Computed values

| crystal | space group | theory | remark | result | experiment |
|---|---|---|---|---|---|
| BiSeI | Pnma | revPBE | it relaxed far from the starting structure | lattice parameter along the a axis 11.850 angstrom; b-axis lattice constant 4.388 angstrom; unit-cell parameter c 13.190 angstrom | a = 8.707, b = 4.22, c = 10.584 Å (on the paper's own axes) |
| Tl3VS4 | I-43m | PBE0 | - | lattice parameter along the a axis 7.632 angstrom | a = 7.51 Å |
| Cs2AgVS4 | Fddd | BLYP | - | lattice parameter along the a axis 6.033 angstrom; b-axis lattice constant 14.815 angstrom; unit-cell parameter c 25.674 angstrom | a = 5.846, b = 13.943, c = 24.241 Å (on the paper's own axes) |
| rock-salt TiC | Fm-3m | rVV10 | - | lattice parameter along the a axis 4.356 angstrom | a = 4.329 Å (face-centred cubic) |
| PtHg2 | P4/mmm | BLYP | - | lattice parameter along the a axis 4.980 angstrom; unit-cell parameter c 3.039 angstrom | a = 4.68, c = 2.91 Å |
| Na3VB6O13 | P212121 | PBE+D3 | - | lattice parameter along the a axis 7.672 angstrom; b-axis lattice constant 10.245 angstrom; unit-cell parameter c 12.519 angstrom | a = 7.736, b = 10.188, c = 12.57 Å (273 K, diffraction, on the paper's own axes) |
| orthorhombic I | - | r²SCAN | - | lattice parameter along the a axis 7.744 angstrom; b-axis lattice constant 4.635 angstrom; unit-cell parameter c 9.857 angstrom | a = 7.159, b = 4.691, c = 9.801 Å (100 K, diffraction, on the paper's own axes) |
| monazite-type SrSeO4 | - | RPBE | - | lattice parameter along the a axis 7.070 angstrom; b-axis lattice constant 7.627 angstrom; unit-cell parameter c 8.923 angstrom; lattice angle β 126.08 deg | b = 7.34 Å (single crystal, single-crystal X-ray diffraction, on the paper's own axes) |
| monoclinic GaTe | C2/m | r²SCAN | - | lattice parameter along the a axis 18.251 angstrom; b-axis lattice constant 4.101 angstrom; unit-cell parameter c 10.832 angstrom; lattice angle β 107.55 deg | a = 17.404, b = 4.077, c = 10.456 Å (on the paper's own axes) |
| Tl4CdI6 | P4/mnc | revPBE | it relaxed far from the starting structure | lattice parameter along the a axis 10.084 angstrom; unit-cell parameter c 10.384 angstrom | a = 9.232, c = 9.601 Å (293 K, diffraction) |
| theta-CuAl2 | - | revPBE | - | lattice parameter along the a axis 6.088 angstrom; unit-cell parameter c 4.911 angstrom | a = 6.07, c = 4.89 Å (khatyrkite, X-ray diffraction) |
| chalcopyrite CuInTe2 | - | revTPSS | - | lattice parameter along the a axis 6.219 angstrom; unit-cell parameter c 12.410 angstrom | a = 6.179, c = 12.36 Å |